DFT results

crystal & symmetry & functional & B0 [GPa] & measured \\
\hline
GaInO3 II & - & r²SCAN & 198 & - \\
N3SiTi4 & P63/mmc, no. 194 & GGA-PBEsol & 235 & - \\
chalcopyrite As2BeSi & - & r²SCAN & 84 & - \\
In2SiTe & I-42d & r²SCAN & 46 & - \\
PdSe & P42/mbc, no. 135 & r²SCAN & 104 & - \\
Cd4SeS3 & Pmn21 & r2SCAN+rVV10 & 61 & - \\
zircon-type ScAsO4 & I41/amd & r²SCAN & 162 & - \\
Al4C2SSe & R3m, no. 160 & r²SCAN & 41 & - \\
LiCa4B3N6 & Im-3m & r²SCAN & 92 & - \\
AsOsTe & P21/c, no. 14 & r²SCAN & 145 & - \\
AsLuP4 & P21/m, no. 11 & r2SCAN+rVV10 & 74 & - \\
BaBi2Mg2 & P-3m1, no. 164 & r²SCAN & 35 & - \\
Ca2GaGeN & P21/m, no. 11 & r²SCAN & 59 & - \\
H5K2Ni & P4/mmm, no. 123 & r²SCAN & 18 & - \\
Al8Cr4Sm & I4/mmm, no. 139 & r²SCAN & 97 & - \\
rocksalt HNi & - & r²SCAN & 218 & bulk modulus 191 GPa (gamma2, fcc metal lattice with octahedral H (rocksalt), powder, 300 K, x-ray diffraction equation of state) \\